Computed values

1. B2 nickel monoaluminide (110) (space group No. 221), slab thickness = 10.1 Å: DFT (PBEsol) workfunction 4.82 eV; vs lab value: work function = 4.8 eV (single crystal, (110) face)
2. AlGa$_{3}$Te$_{2}$Se$_{2}$ (space group No. 8): PET-OMat-S+D3(BJ) (machine-learned potential) atomic volume 27.1 Å³/atom
3. rock-salt silver(I) chloride (110), slab thickness = 15.4 Å: r2SCAN meta-GGA surface energy γ 0.40 J/m²
4. InN (space group F-43m), (110) surface, 8.8 Å film: DFT-LDA ionisation energy 5.46 eV
5. CsRbGa$_{2}$S$_{4}$ (100) (space group No. 5), slab thickness = 17.7 Å: PBE+D4 (remark: doubtful: it includes the strain energy of another functional's geometry) surface energy γ 0.27 J/m²
6. ZrTiO4 (space group C2/m), Nb substituting for Ti, 1 in 6: DFT (PBEsol) cell spin magnetic moment 0.999 Bohr magnetons, maximum atom-resolved spin moment 0.135 Bohr magnetons
7. HfO2 (space group P42/nmc), (100) surface, 3.6 Å film: HSE03 calculated E$_{g}$ (direct) 5.253 eV; vs lab value: bulk HfO2 (monoclinic, P21/c): smallest direct gap = 5.61 eV (powder, 300 K, diffuse reflectance)
8. hexagonal GST124: DFT (PBEsol) (remark: doubtful: it includes the strain energy of another functional's geometry) heat of formation -0.02 eV atom⁻¹; vs lab value: formation enthalpy = -79.14 kJ/mol (layered tetradymite-like, 298 K, silver-saturated, extrapolated from 455-505 K, EMF of galvanic cells)
9. nickeline (nickel arsenide) (space group No. 194), (11$\bar{2}$0) slab, slab thickness = 3.6 Å: DFT (PBEsol) workfunction 4.63 eV
10. CaMgCl$_{4}$ (space group No. 12): r²SCAN+rVV10 atomic volume 24.8 Å³/atom
11. WMoSeTe3 (space group P3m1), I substituting for Te (site 2 of 3), 1 in 12: rev-vdW-DF2 substitution energy E$_{sub}$ 0.73 eV
12. WMo2S6 (space group Cm), sheet, 1 layer: HSE06@PBE ionisation energy 6.02 eV
13. Cs$_{6}$Cl$_{5}$Br (space group No. 65), Se replacing Cl (SeCl) (site 2 of 3), dopant: Se, 20%: DFT (PBE) (remark: doubtful: the moment doesn't fit the electron count, so bands are partly filled on this k-mesh) cell spin magnetic moment 0.667 Bohr magnetons, maximum atom-resolved spin moment 0.346 Bohr magnetons
14. Hf$_{2}$SnS$_{6}$ (space group No. 164), neutral Sn-on-S antisite defect (SnS) (site 3 of 3), 36-atom host supercell: DFT-LDA (remark: doubtful) cell spin magnetic moment 0.337 Bohr magnetons, maximum atom-resolved spin moment 0.067 Bohr magnetons
15. YOCl (space group P4/nmm): SCAN (remark: doubtful: it includes the strain energy of another functional's geometry) heat of formation -3.48 eV atom⁻¹; vs lab value: formation enthalpy = -1020 kJ/mol (powder, 298 K, oxide melt drop solution calorimetry)
16. CuPt-ordered InAs$_{0.5}$Sb$_{0.5}$ (11$\bar{2}$0), slab thickness = 4.4 Å: DFT-LDA surface energy γ 0.47 J/m²
17. hexagonal close-packed nickel (10$\bar{1}$0), slab thickness = 12.9 Å: DFT (PBE) surface energy γ 1.96 J/m²; vs lab value: Ni (Fm-3m): mean surface energy = 1.86 J/m²
18. CoNiSi$_{4}$ (101) (space group No. 123), slab thickness = 6.2 Å: revPBE (remark: doubtful: it includes the strain energy of another functional's geometry) surface energy γ 1.22 J/m²
19. MgZnO2 (space group P-6m2), (11-20) surface, 3.5 Å film: DFT (PBE) ionisation energy 4.90 eV
20. ScRuP (space group No. 189), neutral P vacancy defect (VP) (next to 3 Ru and 6 Sc), 27-atom supercell, referenced to the pure elements: DFT (PBE) formation enthalpy 4.48 eV
21. VMnO3 (space group R32): DFT-LDA magnetization M 1.14 μB/atom
22. ordered Zr$_{0.5}$Ti$_{0.5}$Si (010) (space group No. 26), slab thickness = 5.1 Å: DFT-LDA density of states within about 0.2 eV of the Fermi energy 1.148 states/eV per atom
23. 3R-molybdenum(IV) sulfide, 2D form, 1-layer: DFT (PBE) electron affinity 4.25 eV; vs lab value: MoS2 (P63/mmc): electron affinity = 4 eV
24. hexagonal lanthanum(III) chloride: r2SCAN meta-GGA calculated largest spacing between adjacent energy levels near the Fermi level 4.338 eV, calculated HOMO-LUMO energy gap ΔE$_{HL}$ 4.338 eV; vs lab value: optical gap = 6.53 eV (10 K, luminescence excitation spectrum)